First-principles data

Q: What does HSE06+D3 give for WSSe [No. 58]?
A: The median ħω of optical transitions is 5.471 eV.

Q: What does r2SCAN+D3(BJ) give for the (11-20) Mo₃Ru₅ surface [No. 187] (6.8 Å thick film)?
A: The work function is 4.21 eV.

Task: estimate the rVV10 result for a sheet of WMo2S6 [Cm] (1 layer).
Answer: CBM effective mass 0.43 m_e

Task: estimate the DFT-HSE06 result for the (001) surface of YbNi4As2 [P42/mnm] (5.5 Å film).
Answer: calculated band gap E_g 0.00 eV
When bulk YbNi4As2 (P42/mnm) is measured, the band gap is 0 eV (a metal, no gap).

Q: What does r2SCAN+rVV10 give for the (0001) Pt₃In surface [No. 194] (4.6 Å thick film)?
A: The work function is 5.08 eV.

Task: estimate the HISS result for the (010) BaCuSbSe₃ surface [No. 11] (4.1 Å thick film).
Answer: calculated band gap E_g 2.54 eV

Task: estimate the DFT-HSE06 result for the (110) Ba₅Ag surface [No. 123] (5.9 Å thick film) (remark: doubtful: it includes the strain energy of another functional's geometry).
Answer: surface formation energy 0.28 J/m2

Task: estimate the DFT-PBEsol result for Ga substituting for Al (site 2 of 3) in InAl3P3As [P1] (1 in 12).
Answer: substitution energy 0.33 eV

Task: estimate the HSEsol+SOC result for the (010) surface of BaO3 [Aea2] (3.6 Å film).
Answer: calculated direct band gap 3.872 eV

Q: What does PBEsol0 give for KAuTe [No. 194]?
A: The calculated widest band gap in the vicinity of the Fermi level is 0.722 eV and the calculated occupied-unoccupied gap is 0.722 eV.

Q: What does DFT-PBEsol give for the (001) surface of FePt3Ga [C2/c] (8.7 Å film)?
A: The work function is 5.14 eV.

Q: What does MS1 give for Cu_Mg in MgSc₂SnO₆ [No. 146] (site fraction 1/4) (remark: doubtful: it includes the strain energy of another functional's geometry)?
A: The substitution energy is 5.33 eV.

Q: What does GAM give for a (010) film of Ba4Ag2N (about 12 Å thick (on the ordered crystal's own axes))?
A: The calculated band gap E_g is 0.00 eV.

Task: estimate the TM result for CdPSe₂S [No. 12] (remark: doubtful).
Answer: direction-averaged hole mass m_h (harmonic mean) 0.735 m_e

Q: What does DFT-r2SCAN give for the (010) Ti₄In surface [No. 71] (5.8 Å thick film)?
A: The surface formation energy is 1.91 J/m2.

Q: What does DFT (LDA) give for the (110) surface of LiAlO2 [I41/amd] (8.2 Å film)?
A: The E_vac − E_VBM is 6.13 eV.

Task: estimate the MS-PBEl result for the (10-10) surface of LaRhGa [P-62m] (6.1 Å film).
Answer: work function 2.50 eV

Q: What does DFT-r2SCAN give for V2Pt [I4/mmm]?
A: The cell volume per atom is 14.0 Å³/atom.

Task: estimate the vdW-DF2 result for a thin film exposing the (101) face of Mg₅PdAg₄ (~13 Å slab cut parallel to the {510} planes of the cubic parent structure).
Answer: calculated band gap E_g 0.00 eV

Task: estimate the DFT-PBEsol result for the (11-20) BaPdP surface [No. 194] (10.4 Å thick film) (remark: doubtful).
Answer: density of states within about 0.2 eV of the Fermi energy 0.753 states/eV per atom

Q: What does DFT-r2SCAN give for the (100) SrCo₂Ga₂ surface [No. 129] (6.2 Å thick film)?
A: The magnetization M is 0.52 μB/atom.

Q: What does DFT-PBEsol give for Zr_La in Th3P4-type La₃Se₄ (site fraction 1/12)?
A: The density of states within about 0.4 eV of the Fermi energy is 0.574 states/eV per atom.

Task: estimate the DFT-PBEsol result for V_Nb (q = 0) in Nb₂Sn [No. 139] (27-site supercell).
Answer: density of states within about 0.4 eV of the Fermi energy 0.628 states/eV per atom

Task: estimate the DFT-r2SCAN result for Mo substituting for Zr (8-fold site) in Zr5Pt3 [P63/mcm] (1 in 20).
Answer: density of states within about 0.4 eV of the Fermi energy 0.878 states/eV per atom

Q: What does DFT-PBEsol give for Cd_Ga (9-fold site) in SrAu₆Ga₄ [No. 187] (site fraction 1/12)?
A: The substitution energy is 0.42 eV.

Task: estimate the HSE12s result for ScPt₄Al₃ [No. 166].
Answer: density of states within about 0.4 eV of the Fermi energy 0.259 states/eV per atom

Task: estimate the DFT (LDA) result for the (11-20) PtSeTe surface [No. 156] (3.9 Å thick film).
Answer: work function 4.37 eV

Q: What does TM give for V_Se (q = 0) (site 1 of 2) in NbW₃S₄Se₄ [No. 187] (36-site supercell)?
A: The density of states within about 0.4 eV of the Fermi energy is 0.257 states/eV per atom.

Q: What does MS-PBEl give for Mo substituting for V in Nb2V3Rh [P63/mmc] (16.7% Mo)?
A: The density of states within about 0.4 eV of the Fermi energy is 1.028 states/eV per atom.

Task: estimate the SCAN result for the (010) Bi₄S₅Se surface [No. 12] (6.1 Å thick film).
Answer: E_vac − E_VBM 5.50 eV

Q: What does DFT-r2SCAN give for Mo_Mg (4-fold site) in low-pressure Mg₃BN₃ (site fraction 1/24)?
A: The total spin moment per cell is 2 μ_B.

Task: estimate the MACE-MPA-0 (machine-learned potential) result for the (11-20) Ca₃SeC₃ surface [No. 187] (8.1 Å thick film).
Answer: surface formation energy 0.73 J/m2